Computed values

compound	symmetry	case	theory	remark	result	experiment
RhHf	Cmcm	-	r²SCAN	-	shear modulus of elasticity 32.6 GPa; Young's modulus E 92.3 GPa	-
Hf2Se3	P63/mmc	-	r2SCAN+rVV10	-	atomic volume 23.4 A^3/atom	-
LiBaMgGaSiN4	I41/a	-	r2SCAN+rVV10	-	magnetic moment 0.00 μB/atom	-
Co2MnTaSb2	I-42d	-	r²SCAN	-	atomic volume 17.1 A^3/atom	-
OsC2O2I2	P21/c	-	HSE06	-	calculated direct band gap 3.28 eV; calculated band-gap energy (incl. SOC) 3.11 eV	-
V2TaHfNaGe2O	P4/nmm	-	r²SCAN	-	B0 124 GPa	-
In9RbAs8Te2	P-4m2	-	HSE06	-	calculated band gap 0.50 eV	-
GaCu2BS4	I-4	-	r2SCANh	-	atomic volume 16.3 A^3/atom	-
Be4As2O (0001) surface	R-3	-	r2SCAN+rVV10	-	VBM depth below vacuum 5.17 eV	-
Na3GaO5	P-1	-	r²SCAN	-	atomic volume 12.8 A^3/atom	-
Pt2Rh3Ni (103) surface	P4/mmm	-	r²SCAN	-	surface formation energy 2.01 J/m^2	-
Nb4Sr3CsO13	P4/mmm	-	r²SCAN	-	calculated band gap 0.00 eV	-
Nb3Sc6C8	P1	-	r²SCAN	-	B0 169 GPa	-
Mn3N4 (121) surface	Pnma	-	r²SCAN	-	surface formation energy 1.61 J/m^2	-
Pb2K2O3 (301) surface	I213	against: GaAs	HSE06, as a correction to r2SCAN+rVV10	from the mean of two faces 0.3 eV apart; about 1.0 eV more on a face of like energy	ionisation energy calculated with HSE06 3.27 eV; depth of the HSE06 conduction band minimum below the vacuum level 1.00 eV	-
paraguanajuatite (dibismuth triselenide)	-	-	rev-vdW-DF2	-	atomic volume 29.1 A^3/atom	volume = 28.38 Å³/atom (diffraction)